{"formula": "InAlP₂", "sg": "P4̄m2, tetragonal", "case": "+0.5% uniaxial strain along [110]", "xc": "PET-OMAD-S+D3(BJ) (machine-learned potential)", "cell volume per atom [Å³ per atom]": 22}
{"formula": "Cd₂Mg₃O₅", "sg": "I4̄m2, tetragonal", "xc": "PBE", "cell volume per atom [Å³ per atom]": 14}
{"formula": "Pb₂HfTiO₆", "sg": "P4mm, tetragonal", "xc": "PBE+U", "cell volume per atom [Å³ per atom]": 14}
{"formula": "BiSbSeTe₂", "sg": "Imm2, orthorhombic", "xc": "PBEsol", "cell volume per atom [Å³ per atom]": 30}
{"formula": "Sr2ZrTiO6", "sg": "Amm2", "xc": "CHGNet 0.3.0 (machine-learned potential)", "cell volume per atom [Å³ per atom]": 14}
{"formula": "CrNbCSi", "sg": "R3m, rhombohedral", "case": "+1% biaxial strain in the (0001) plane", "xc": "PET-OMat-S (machine-learned potential)", "cell volume per atom [Å³ per atom]": 13}
{"formula": "K2TaNbO6", "sg": "Pmm2", "xc": "MACE-MPA-0 (machine-learned potential)", "cell volume per atom [Å³ per atom]": 13}
{"formula": "Ta2NbVO10", "sg": "Pm", "xc": "PET-OMAD-S (machine-learned potential)", "cell volume per atom [Å³ per atom]": 13}
{"formula": "1T-hafnium diselenide", "case": "-1.5% biaxial strain in the (0001) plane", "xc": "LDA", "cell volume per atom [Å³ per atom]": 23}
{"formula": "Mn₅Ga₃Al₂", "sg": "C2/m, monoclinic", "case": "spins alternating (010) planes", "xc": "PBE", "cell volume per atom [Å³ per atom]": 14}
{"formula": "Li2MgSiGe2", "sg": "R3m", "xc": "PBE", "cell volume per atom [Å³ per atom]": 19}
{"formula": "RbInH₄", "sg": "I4̄m2, tetragonal", "xc": "PET-OMAD-S (machine-learned potential)", "cell volume per atom [Å³ per atom]": 19}
{"formula": "Au₆CSi₂", "sg": "P6̄2m, hexagonal", "case": "at 12 GPa", "xc": "PET-OMat-S (machine-learned potential)", "cell volume per atom [Å³ per atom]": 15}
{"formula": "NbVO₄", "sg": "I4₁md, tetragonal", "case": "-3% uniaxial strain along [001]", "xc": "PET-OMat-S (machine-learned potential)", "cell volume per atom [Å³ per atom]": 12}
{"formula": "ZrSi₂N₄", "sg": "Pm, monoclinic", "xc": "PET-MAD-S 1.6 (machine-learned potential)", "cell volume per atom [Å³ per atom]": 12}
{"formula": "Mg₃Zn₂O₅", "sg": "Immm, orthorhombic", "xc": "MACE-MPA-0 (machine-learned potential)", "cell volume per atom [Å³ per atom]": 10}
{"formula": "NaNi₃F₇", "sg": "Imma, orthorhombic", "xc": "PBE+U", "cell volume per atom [Å³ per atom]": 12}
{"formula": "β-iron monoboride", "case": "-2% biaxial strain in the (001) plane", "xc": "PBE", "cell volume per atom [Å³ per atom]": 8, "expt.": "unstrained FeB (Pnma): volume = 8.23 Å³/atom (300 K, diffraction)"}
{"formula": "CuAl", "sg": "R-3m", "xc": "WC", "cell volume per atom [Å³ per atom]": 13, "expt.": "CuAl (C2/m): volume = 14.03 Å³/atom (diffraction)"}
{"formula": "Ta₃NbRu₄", "sg": "I4/mmm, tetragonal", "case": "at 16 GPa", "xc": "SevenNet-l3i5 (machine-learned potential)", "cell volume per atom [Å³ per atom]": 15}
{"formula": "IrPtSi₂", "sg": "P2₁/m, monoclinic", "case": "+0.5% biaxial strain in the (010) plane", "xc": "PBEsol", "cell volume per atom [Å³ per atom]": 15}
{"formula": "K₂MgFeF₆", "sg": "C2/m, monoclinic", "xc": "r2SCAN+rVV10", "cell volume per atom [Å³ per atom]": 13}
{"formula": "In5Al2GaS8", "sg": "C2", "xc": "PET-OMat-S (machine-learned potential)", "cell volume per atom [Å³ per atom]": 25}
{"formula": "NbSi₃C₂Ge₂", "sg": "P3m1, trigonal", "case": "at 4 GPa", "xc": "PBEsol", "cell volume per atom [Å³ per atom]": 14}
{"formula": "Sb₂Se₂Te", "sg": "R3̄m, rhombohedral", "xc": "PBE+D3(BJ)", "cell volume per atom [Å³ per atom]": 28, "expt.": "Sb2Se2Te (R3m): volume = 28.79 Å³/atom (diffraction)"}
{"formula": "infinite-layer CaCoO₂", "sg": "P4/mmm, tetragonal", "case": "-1.6% uniaxial strain along [100]", "xc": "SevenNet-l3i5 (machine-learned potential)", "cell volume per atom [Å³ per atom]": 12}
{"formula": "zinc-blende indium phosphide", "sg": "F4̄3m, cubic", "xc": "PET-MAD-S 1.6 (machine-learned potential)", "cell volume per atom [Å³ per atom]": 26, "expt.": "volume = 25.03 Å³/atom (diffraction)"}
{"formula": "HZO", "sg": "P2₁2₁2, orthorhombic", "xc": "SevenNet-0 (machine-learned potential)", "cell volume per atom [Å³ per atom]": 13}
{"formula": "HfZr₂GeO₈", "sg": "C222, orthorhombic", "xc": "PBE", "cell volume per atom [Å³ per atom]": 14}
{"formula": "W₂SSeTe₂", "sg": "P3m1, trigonal", "xc": "rev-vdW-DF2", "cell volume per atom [Å³ per atom]": 22}
{"formula": "SbTaAs2I2", "sg": "P3m1", "case": "at 4 GPa", "xc": "PBE+D3(BJ)", "cell volume per atom [Å³ per atom]": 24}
{"formula": "Cd₂SeTe", "sg": "P3m1, trigonal", "xc": "PBEsol", "cell volume per atom [Å³ per atom]": 31}